Computed values

SevenNet-0 (machine-learned potential) predicts that WMoSi$_4$ (space group Imma) has a mean atomic volume of 13.7 Å^3/atom.
revPBE gives FeCoP (space group P-62m) a magnetic moment per atom of 0.69 μ_B/atom.
PET-OMat-S (machine-learned potential) predicts that Rh (space group Fm$\bar{3}$m) has a mean atomic volume of 14.0 Å^3/atom. Experimentally, Rh (Fm-3m) has a volume of 13.75 Å³/atom (diffraction).
PBE+D3(BJ) predicts that In$_2$PSb(11$\bar{2}$0) (space group R3m) (8.8 Å thick) has an ionization energy of 4.83 eV.
MACE-MPA-0 (machine-learned potential) gives PtVSi (space group P6$_3$/mmc) a mean atomic volume of 13.6 Å^3/atom.
DFT (PBE) predicts that a neutral Ni monovacancy ($\mathrm{V_{Ni}}$) in TiNiSi$_2$ (space group P4/mmm) (supercell size: 32 atoms) has a density of states within about 0.4 eV of the Fermi energy of 0.493 states/eV per atom.
vdW-DF-cx predicts that SrCaSn$_2$O$_6$ (space group I$\bar{4}$2m) has a mean atomic volume of 13.2 Å^3/atom.
DFT (PBE) gives a neutral C interstitial defect ($\mathrm{C_{i}}$) in C49 HfSi$_2$ (supercell of 30 atoms, under hafnium-rich conditions) (remark: doubtful: it includes the strain energy of another functional's geometry) an E$_f$ of 2.73 eV.